[HSE06] La2YInN [P4/mmm]: calculated VBM–CBM gap = 0.00 eV
[r2SCAN] Bi2Sb4O8S [P-1]: calculated VBM–CBM gap = 2.12 eV
[r2SCAN] intermetallic TaAgCo4 [F-43m], with the lattice vectors of TaRhCo4: calculated VBM–CBM gap = 0.00 eV
[LDA] AlB2N2P [I-4m2]: calculated VBM–CBM gap = 1.06 eV
[r2SCAN] InGa3P3As [R3m], -1% biaxial strain in the (0001) plane: calculated VBM–CBM gap = 0.81 eV
[LAK] platinum palladium nickel silicide (PtPdNi2Si2) [P4mm], +1.6% strain applied along the [001] axis: calculated VBM–CBM gap = 0.00 eV
[DD-r2SCANH] ordered Mg0.5Zn0.5Te [P-4m2], +2.4% strain along [001], no Poisson relaxation: calculated VBM–CBM gap = 2.75 eV
[BLYP] β-HgS [F-43m], -1% strain applied along the [001] axis: calculated VBM–CBM gap = 0.00 eV [observed: HgS (F-43m): optical gap 0.54 eV (film, absorption edge from transmission and reflection)]
[HSE06] CdHg2ZnTe4 [P-4m2], +1% biaxial strain in the (110) plane: calculated VBM–CBM gap = 0.68 eV
[HISS] indium gallium titanium antimonide (InGa3TiSb5) [R3m], with the lattice vectors of InGa3AlSb5 (remark: doubtful: the run may have ended in a false, metastable or unconverged electronic or spin state): calculated VBM–CBM gap = 0.00 eV
[evGW0@r2SCAN] MgSiO3 [R32]: calculated VBM–CBM gap = 8.67 eV [observed: MgSiO3 (enstatite, Pbca): band gap 8.8 eV (300 K, normal-incidence specular reflectance)]
[HSE12s] hafnium titanium niobium nitride (HfTiNbN3) [I4mm]: calculated VBM–CBM gap = 0.00 eV